DFT results

DFT (PBEsol) gives orthorhombic Sr2Ca2As2O [Cmm2] (-2% biaxial strain in the (100) plane) a hole mass (harmonic mean over directions) of 0.453 m_e, an energy relative to the unstrained cell of 7.538 meV/atom and a mean in-plane stress, positive in tension of -2.482 GPa.

DFT-LDA predicts that NaCl-type SnSe has a volume of 25.6 Å³ per atom. As measured, it has a volume of 27.27 Å³/atom (diffraction).